Computed values

compound, symmetry, functional, static dielectric constant, expt.
dreyerite (bismuth vanadate), -, r²SCANh, 60.1, "BiVO4 (C2/c): static permittivity = 68 (polycrystal, microwave measurement at 5 GHz)"
monoclinic zirconium tin oxide (ZrSnO4), P2/c, r²SCAN, 18.2, -